Computed values

Q: What does SevenNet-l3i5 (machine-learned potential) give for HfSnSi2O8 (I-4m2)?
A: The arithmetic mean of the Voigt and Reuss shear moduli is 90.68 GPa, the VRH-averaged elastic modulus E is 236.5 GPa, the C11 is 367.3 GPa, the C12 is 60.06 GPa, the C13 is 140.4 GPa and the C33 is 418.4 GPa.

Q: What does PW91 give for TiNa4P2O9 (Cmme) (+1% uniaxial strain parallel to [001])?
A: The calculated band gap is 2.87 eV.

Q: What does DFT (PBEsol) give for TaSi2C3 (P3m1) (-1% isotropic strain within the (0001) plane)?
A: The length of lattice vector a is 3.126 Å, the lattice parameter c is 8.083 Å, the theoretical density is 6.632 g cm⁻³, the average distance from each atom to its closest neighbor is 1.919 Å, the minimum distance from Ta to its nearest neighbors is 2.032 Å and the distance from Ta to its farthest first-shell neighbor is 2.156 Å.

Q: What does HSEsol give for ZrHfIn4Si2O14 (Cm)?
A: The calculated Eg^dir is 4.553 eV.

Q: What does r2SCAN meta-GGA give for ZrTiO4 (P21/c)?
A: The hole effective mass mh* harmonically averaged over directions is 2.550 m₀.

Task: estimate the PET-OMat-S (machine-learned potential) result for Zr3Si3N8 (R-3m).
Answer: lowest ω_opt(Γ) (< 0 if imaginary) 120.3 cm-1

Task: estimate the WC result for Sc2O3 (R-3c).
Answer: calculated band gap 4.10 eV
Measurements on Sc2O3 (bixbyite, Ia-3) find a band gap of 6.3 eV.

Task: estimate the MACE-MPA-0 (machine-learned potential) result for SnCdAu2Li4 (R3m).
Answer: C44 16.69 GPa

Task: estimate the DFT (PBEsol) result for GaSb3As4 (R3m).
Answer: atomic volume 30.4 Å3/atom

Task: estimate the DFT (PBE) result for GaTaP (P-62m) (+0.5% uniaxial strain parallel to [0001]).
Answer: atomic volume 16.0 Å3/atom

Task: estimate the PET-OMat-S+D3(BJ) (machine-learned potential) result for MoWS2Se2 (Pm) (+3% isotropic strain within the (001) plane).
Answer: atomic volume 19.4 Å3/atom

Task: estimate the MACE-MPA-0 (machine-learned potential) result for Ga2Co3Mn3 (R-3m).
Answer: lowest ω_opt(Γ) (< 0 if imaginary) 88.11 cm-1

Task: estimate the PBE+U result for V3MnO6F2 (Amm2).
Answer: length of lattice vector a 12.29 Å, b-axis lattice constant 6.339 Å and lattice parameter c 6.713 Å

Task: estimate the r2SCAN meta-GGA result for matlockite-type BaFCl (at p = 3 GPa).
Answer: CBM effective mass 0.53 m₀

Task: estimate the PET-OMat-S (machine-learned potential) result for MoWLi12N8 (P-4m2).
Answer: lowest ω_opt(Γ) (< 0 if imaginary) 155.5 cm-1

Q: What does AM05 give for KNi2Se2 (I4/mmm) (+1% biaxial strain in the (001) plane)?
A: The atomic volume is 19.7 Å3/atom.
As measured, unstrained KNi2Se2 (I4/mmm) has a volume of 20.49 Å³/atom (diffraction).